Computed values

SevenNet-0 (machine-learned potential) run on Sn4RuMn (No. 97) finished: Hill-averaged shear modulus GH = 13.56 GPa, VRH Young's modulus = 38.26 GPa, elastic constant C11 = 107.7 GPa, elastic constant C12 = 59.68 GPa, elastic constant C13 = 61.15 GPa, elastic constant C33 = 77.71 GPa
PET-OMAD-S (machine-learned potential) run on Sn3Ge7C2 (No. 8) finished: Hill-averaged shear modulus GH = 34.70 GPa, VRH Young's modulus = 89.83 GPa, νH = 0.294, empirically estimated Vickers hardness = 5.239 GPa, longitudinal acoustic velocity (polycrystalline average) = 4.527 km/s, polycrystalline transverse sound velocity = 2.443 km/s
SevenNet-0 (machine-learned potential) run on Cu2Mg5O7 (No. 139) finished: Hill-averaged shear modulus GH = 61.94 GPa, VRH Young's modulus = 164.0 GPa, elastic constant C11 = 253.6 GPa, elastic constant C12 = 81.66 GPa, elastic constant C13 = 126.4 GPa, elastic constant C33 = 223.0 GPa
rigid-ion Morse (force field) run on MgLi2GeO4 (No. 12) finished: Hill-averaged shear modulus GH = 60.65 GPa, VRH Young's modulus = 158.3 GPa
optB88-vdW run on simple cubic Sn finished: Hill-averaged shear modulus GH = 12.83 GPa, VRH Young's modulus = 34.62 GPa, elastic constant C11 = 93.13 GPa, elastic constant C12 = 10.85 GPa, elastic constant C44 = 4.26 GPa, νH = 0.349; vs measured: Sn (I41/amd): Poisson's ratio 0.33 (293 K, annealed); Sn (tetragonal, I41/amd): shear modulus 20.4 GPa (polycrystal); Sn (β, I41/amd): Young's modulus 49.9 GPa (293 K)
MACE-MPA-0 (machine-learned potential) run on GaB3As4 (No. 156) finished: Hill-averaged shear modulus GH = 44.08 GPa, VRH Young's modulus = 116.2 GPa, elastic constant C11 = 156.8 GPa, elastic constant C12 = 61.43 GPa, elastic constant C13 = 86.03 GPa, elastic constant C33 = 195.8 GPa
GFN1-xTB (tight binding) run on fcc Ru finished: Hill-averaged shear modulus GH = 151.5 GPa, VRH Young's modulus = 367.8 GPa, elastic constant C11 = 347.4 GPa, elastic constant C12 = 148.1 GPa, elastic constant C44 = 200.6 GPa, νH = 0.214; vs measured: Ru (P63/mmc): shear modulus 172 GPa, Young's modulus 412 GPa, Poisson's ratio 0.245 (single crystal, Hill average of measured single-crystal constants)
PBEsol run on trigonal Bi2Mg3 (remark: doubtful) finished: Hill-averaged shear modulus GH = 16.05 GPa, VRH Young's modulus = 42.36 GPa, elastic constant C11 = 62.47 GPa, elastic constant C12 = 33.85 GPa, elastic constant C13 = 21.94 GPa, elastic constant C33 = 72.33 GPa; vs measured: shear modulus 13.4 GPa (resonant ultrasound spectroscopy), Young's modulus 36 GPa (by resonant ultrasound spectroscopy)
MACE-MPA-0 (machine-learned potential) run on Mg3Pb2As2O2 (No. 139) finished: Hill-averaged shear modulus GH = 31.06 GPa, VRH Young's modulus = 79.40 GPa, elastic constant C11 = 110.2 GPa, elastic constant C12 = 62.61 GPa, elastic constant C13 = 36.21 GPa, elastic constant C33 = 71.32 GPa
PET-OMAD-S (machine-learned potential) run on HfTi3Si2Ge2 (Pm) finished: Hill-averaged shear modulus GH = 81.69 GPa, VRH Young's modulus = 204.5 GPa, νH = 0.252, longitudinal acoustic velocity (polycrystalline average) = 5.951 km/s, polycrystalline transverse sound velocity = 3.429 km/s, elastic Debye temperature θD = 453.3 K
SevenNet-0 (machine-learned potential) run on AlIn4P4As (No. 8) finished: Hill-averaged shear modulus GH = 27.60 GPa, VRH Young's modulus = 71.58 GPa
SevenNet-l3i5 (machine-learned potential) run on ZrNbN2 (P-6) finished: Hill-averaged shear modulus GH = 105.5 GPa, VRH Young's modulus = 278.4 GPa, elastic constant C11 = 390.6 GPa, elastic constant C12 = 243.8 GPa, elastic constant C13 = 133.7 GPa, elastic constant C33 = 514.6 GPa
PET-OMat-S (machine-learned potential) run on Al2Sc3N5 (No. 71) finished: Hill-averaged shear modulus GH = 145.9 GPa, VRH Young's modulus = 355.2 GPa
PET-OMAD-S (machine-learned potential) run on damiaoite (In2Pt) finished: Hill-averaged shear modulus GH = 26.67 GPa, VRH Young's modulus = 73.39 GPa, elastic constant C11 = 131.5 GPa, elastic constant C12 = 82.12 GPa, elastic constant C44 = 28.08 GPa
SevenNet-l3i5 (machine-learned potential) run on NiCo2IrSi8 (No. 160) finished: Hill-averaged shear modulus GH = 24.79 GPa, VRH Young's modulus = 70.76 GPa, elastic constant C11 = 196.5 GPa, elastic constant C12 = 136.9 GPa, elastic constant C13 = 145.6 GPa, elastic constant C33 = 222.2 GPa
SevenNet-l3i5 (machine-learned potential) run on Hg6Sb3As (No. 166) finished: Hill-averaged shear modulus GH = 3.55 GPa, VRH Young's modulus = 10.32 GPa, elastic constant C11 = 37.60 GPa, elastic constant C12 = 31.63 GPa, elastic constant C13 = 33.43 GPa, elastic constant C33 = 51.10 GPa